Calculated properties

## orthorhombic GaAl3N4 [Pmn21, no. 31]
hybrid DFT (HSE06) results
calculated electronic band gap: 4.96 eV
lab value: Al0.75Ga0.25N (alloy, wurtzite, P63mc): band gap = 5.25 eV (film, 300 K, deep-UV photoluminescence)

## tetragonal ZrMn3Pd12 [P4/mmm, no. 123]
DFT (r2SCAN) results
4d-projected electron count per Zr site in the occupied bands: 2.8
DOS-weighted average of E − EF over occupied Zr 4d states: -3.13 eV
3d-projected electron count per Mn site in the occupied bands: 5.4
DOS-weighted average of E − EF over occupied Mn 3d states: -2.91 eV
4d-projected electron count per Pd site in the occupied bands: 9.3
DOS-weighted average of E − EF over occupied Pd 4d states: -2.75 eV

## monoclinic Ag2In2GeS6 [Cc, no. 9]
r2SCAN shifted to the HSE06 gap results
refractive index nb at 589 nm: 2.57
principal index of refraction at λ = 589 nm with vibration direction 32° from c: 2.61
index of refraction at 589 nm along a principal axis tilted 13° from a: 2.62

## triclinic Nd2As4O9 [P-1, no. 2]
DFT (r2SCAN) results
second-order elastic constant C44: 23.7 GPa
second-order elastic constant C55: 14.6 GPa
second-order elastic constant C66: 34.0 GPa
second-order elastic constant C14: -2.4 GPa
second-order elastic constant C15: 0.8 GPa
second-order elastic constant C16: -2.4 GPa

## hexagonal Ta3MoS6 [P6322, no. 182]
DFT (r2SCAN) results
mean atomic volume: 17.7 A^3/atom

## thiospinel ZnCr2S4
DFT (r2SCAN) results
E_VBM − E_VBM(opposite spin): 0.14 eV
energy separation between the spin-up and spin-down conduction band minima: 0.61 eV

## orthorhombic Mg5NbRh6 [Cmmm, no. 65]
DFT (r2SCAN) results
imaginary part of the dielectric constant due to interband transitions at 3 eV: 15
imaginary part of the dielectric constant due to interband transitions at 5 eV: 7.5

## triclinic C18H28Cl4N4O10S2Zn [P-1, no. 2]
r2SCAN+rVV10 shifted to the HSE06 gap results
long-wavelength refractive index: 1.70
electronic contribution to the dielectric constant: 2.90
index of refraction at 589 nm: 1.74
Δn(λ → ∞): 0.259
optical birefringence at 589 nm: 0.291
Abbe number (νd): 28

## monoclinic Cd2AlTaO6 [P21/c, no. 14]
DFT (r2SCAN) results
average partial charge on cadmium by Bader partitioning: 1.35 e
average partial charge on aluminum by Bader partitioning: 2.60 e
average partial charge on tantalum by Bader partitioning: 3.02 e
average partial charge on oxygen by Bader partitioning: -1.39 e

## infinite-layer LaNiO2
r2SCAN+U results
N(EF): 0.11 per eV per atom

## rhombohedral CsSbO3 [R-3, no. 148]
r2SCAN shifted to the HSE06 gap results
long-wavelength refractive index: 1.73
electronic contribution to the dielectric constant: 3.01
index of refraction at 589 nm: 1.76
Δn(λ → ∞): 0.010
optical birefringence at 589 nm: 0.011
Abbe number (νd): 39

## Sr2PtAl3 [P63/mmc]
DFT (r2SCAN) results
spectral position of the reflectivity minimum: 640 nm
dip reflectivity R_dip: 48 %

## orthorhombic AmVO4 [Fddd, no. 70]
DFT (r2SCAN) results
average partial charge on americium by Bader partitioning: 2.23 e
average partial charge on vanadium by Bader partitioning: 2.25 e
average partial charge on oxygen by Bader partitioning: -1.12 e

## monoclinic Y2Ti4Al3N3 [C2/c, no. 15]
DFT (r2SCAN) results
enthalpy of formation: -1.28 eV/atom

## trigonal CsTaTeO6 [P312, no. 149]
DFT (r2SCAN) results
mh* (ab plane): 7.1 m0
mh* (∥ c): 2.1 m0

## tetragonal Y2WRu5B2 [P4/mbm, no. 127]
DFT (r2SCAN) results
imaginary part of the dielectric constant due to interband transitions at 0.5 eV: 40
imaginary part of the dielectric constant due to interband transitions at 0.75 eV: 32
imaginary part of the dielectric constant due to interband transitions at 1 eV: 25
imaginary part of the dielectric constant due to interband transitions at 1.25 eV: 18
imaginary part of the dielectric constant due to interband transitions at 1.5 eV: 23
imaginary part of the dielectric constant due to interband transitions at 2 eV: 26

## trigonal ZnAm6Si2S14 [P3, no. 143]
DFT (r2SCAN) results
N(EF) with SOC: 0.69 per eV per atom

## rhombohedral La4Ni2InB6 [R-3m, no. 166]
DFT (r2SCAN) results
plasma frequency ωp: 2.21 eV
RMS Fermi velocity: 3.00 ×10⁵ m/s
ρ·λ: 33.3 ×10⁻¹⁶ Ω m²
minimum plasma frequency: 2.19 eV
highest plasma frequency ωp in any direction: 2.22 eV
ρ × λ (best axis): 31.9 ×10⁻¹⁶ Ω m²

## monoclinic Co7Sb2O12 [C2, no. 5]
r2SCAN+U results
calculated smallest direct band-gap energy Eg,dir: 1.20 eV
calculated band gap with SOC: 1.19 eV

## CrRhPt [C2/m]
DFT (r2SCAN) results
3d-projected electron count per Cr site in the occupied bands: 4.9
DOS-weighted average of E − EF over occupied Cr 3d states: -2.20 eV
4d-projected electron count per Rh site in the occupied bands: 8.3
DOS-weighted average of E − EF over occupied Rh 4d states: -2.67 eV
5d-projected electron count per Pt site in the occupied bands: 8.9
DOS-weighted average of E − EF over occupied Pt 5d states: -3.79 eV

## trigonal MnPdTeO6 [P-31c, no. 163]
r2SCAN+U shifted to the HSE06 gap results
long-wavelength refractive index: 2.46
electronic contribution to the dielectric constant: 6.05
index of refraction at 589 nm: 2.79
Δn(λ → ∞): 0.247
optical birefringence at 589 nm: 0.310
optical absorption edge at 1 μm⁻¹ (direct transitions only): 2.49 eV

## rhombohedral SrNiZn2 [R-3m, no. 166]
DFT (r2SCAN) results
shear modulus: 24.2 GPa
elastic modulus (E): 63.9 GPa
Poisson's coefficient ν: 0.32
calculated density: 5.55 g/cm^3
bulk modulus −V(∂P/∂V): 57.2 GPa
universal anisotropy index A^U: 2.9

## Li2YNpO6 [R-3]
DFT (r2SCAN) results
mh* (ab plane): 3.6 m0
mh* (∥ c): 4.1 m0

## monoclinic MgCoZn11 [C2/m, no. 12]
DFT (r2SCAN) results
enthalpy of formation: -0.03 eV/atom

## orthorhombic CrFeP2 [Pmn21, no. 31]
DFT (r2SCAN) results
saturation magnetization: 0.75 T
degree of spin polarisation at the Fermi energy: -40 %

## orthorhombic HfPt2Al3 [Pmc21, no. 26]
DFT (r2SCAN) results
free-carrier plasma energy without interband screening: 3.45 eV
minimum Drude plasma frequency over polarization directions: 3.02 eV
lowest-energy plasmon: 18.07 eV
plasmonic FOM (−Re ε/Im ε) at 633 nm: 0.07
αs (opaque sample): 39 %
visible transmittance T_vis at a film thickness of 10 nm: 21 %

## Li2BeSiS4 [I-4]
DFT (r2SCAN) results
3p-projected electron count per Si site in the occupied bands: 2.2
3p-projected electron count per S site in the occupied bands: 4.8
S 3p-band center vs. VBM (occupied states): -1.89 eV

## rhombohedral Ti3Co4Ga [R-3m, no. 166]
DFT (r2SCAN) results
N(EF): 0.28 per eV per atom

## monoclinic Rb2Ag2MgBr6 [C2/m, no. 12]
r2SCAN+rVV10 results
calculated smallest direct band-gap energy Eg,dir: 2.54 eV

## Ca2ZnSn2 [C2/m]
DFT (r2SCAN) results
absorption cross section per particle volume (C_abs/V) for a small sphere immersed in water, 400 to 700 nm: 11 μm²/μm³
absorption cross section per particle volume (C_abs/V) for a small sphere immersed in water, 700 to 1350 nm: 3.8 μm²/μm³

## tetragonal LaSc2Zn [P4/mmm, no. 123]
DFT (r2SCAN) results
N(EF): 0.67 per eV per atom

## cubic NaEuCoH6 [F-43m, no. 216]
DFT (r2SCAN) results
calculated energy gap Eg in the insulating spin channel: 2.57 eV